Computed values

When Sc3Hf2ZrN6 (No. 12) is calculated with PET-OMat-S (machine-learned potential), the lowest optical phonon frequency at Γ (imaginary shown as negative) is 134.6 cm-1.
When ScPtIn2 (No. 139) is calculated with PBEsol, the volume is 19.9 Å3/atom.
When the NaAuC2 (110) surface (No. 123) (10.5 Å thick layer) is calculated with LDA, the conduction band minimum below the vacuum level is 4.45 eV.
We ran HISS on Sn2SSe (No. 160) and found that its calculated largest spacing between adjacent energy levels near the Fermi level is 0.248 eV and its calculated E_gap (HOMO-LUMO) is 0.248 eV.
When Se substituting for Cu in 3R beta-CuCNS (R3m) (1 in 16) is calculated with TASK (remark: doubtful), the net spin magnetic moment per cell is 0.489 μB and the maximum local spin moment is 0.047 μB.
When Cs2NaLiGe2F12 (No. 5) is calculated with AM05 (remark: doubtful: it includes the strain energy of another functional's geometry), the E_f is -2.68 eV per atom.
When Au3Sb2 (Ibam) is calculated with rev-vdW-DF2, the DOS near E_F (about ±0.4 eV) is 0.414 states/eV per atom.
We ran r2SCAN on W substituting for Mo in VMoSb4 (Cm) (1 in 6) and found that its lattice parameter a is 10.05 Å, its b-axis length is 3.628 Å, its c is 8.102 Å, its mean distance between the dopant and its 9 nearest neighbours is 2.872 Å and its relative change in volume per atom is -0.024 %.
When NiSbO2 (No. 20) is calculated with PBEsol, the K_0 is 85 GPa.
When PbGeSn2Se3Te (No. 38) is calculated with HISS, the hole effective mass m_h* harmonically averaged over directions is 0.176 m_e.
We ran vdW-DF2 on La5Sn2Ge (No. 55) and found that its DOS near E_F (about ±0.4 eV) is 1.027 states/eV per atom.
We ran r2SCAN+rVV10 on L10 CoPt (P4/mmm) and found that its DOS near E_F (about ±0.4 eV) is 0.829 states/eV per atom, its spin polarization near the Fermi level is -64.22 % and its maximum local spin moment is 2.173 μB. Measurements on it find an ordered moment of 1.7 μB (for Co, on a powder).
We ran rMS-RPBEl on MgAg3ZnGa (No. 11) (remark: doubtful: it includes the strain energy of another functional's geometry) and found that its E_f is -0.11 eV per atom.
We ran r2SCAN on the point defect Ti_Zr (15-fold site) in MgZr3N (No. 63) (substitution level 1/18) and found that its lattice parameter a is 3.312 Å, its b-axis length is 12.22 Å, its c is 9.138 Å, its mean distance between the dopant and its 2 nearest neighbours is 2.230 Å and its relative change in volume per atom is -1.011 %.
We ran r2SCAN on the Ta3W2Ru (101) surface (No. 123) (12.1 Å thick layer) and found that its DOS near E_F (about ±0.2 eV) is 0.648 states/eV per atom.
We ran r2SCAN on the point defect In_W× in WInO4 (No. 65) (24-atom cell, chemical potentials of the pure elements) and found that its defect formation enthalpy ΔH_f is 0.36 eV.
We ran vdW-DF on the point defect Au_Al in rhombohedral BiAlO3 (No. 161) (substitution level 1/8) and found that its net spin magnetic moment per cell is 2 μB and its maximum local spin moment is 0.846 μB.
When the Nb4N5 (110) surface (No. 87) (19.3 Å thick layer) is calculated with r2SCAN, the surface energy σ is 2.34 J m-2.
We ran MACE-MPA-0+D3(BJ) (machine-learned potential) on a 2D sheet of MgGeO3 (No. 11) (2 layers thick) and found that its cleaving energy is 0.51 J m-2.
When the point defect Vac_Zn× (next to 12 Zn) in VZn7 (No. 225) (vanadium-rich, 32 atoms/cell) is calculated with r2SCAN (remark: doubtful: the cells may be in different spin or electronic states, so their differences needn't come from the stated change), the defect formation enthalpy ΔH_f is -0.15 eV.
We ran HSE12 on the MnNi3Zn2 (10-10) surface (No. 164) (10.4 Å thick layer) and found that its magnetic moment is 0.99 μB/atom.
We ran r2SCAN+rVV10 on the point defect Cl_Te in 1T-SiTe2 (substitution level 1/18) and found that its DOS near E_F (about ±0.4 eV) is 0.331 states/eV per atom.
When Al8SiCN4S2 (No. 38) is calculated with PET-OMat-S (machine-learned potential), the K_0 is 123 GPa.
We ran PET-OMat-S (machine-learned potential) on RuZn2Si (P63/mmc) and found that its Hill-averaged shear modulus G_H is 51.66 GPa, its modulus of elasticity (Hill average) is 137.1 GPa, its stiffness matrix element C11 is 224.2 GPa, its stiffness matrix element C12 is 158.2 GPa, its stiffness matrix element C13 is 66.35 GPa and its stiffness matrix element C33 is 188.6 GPa.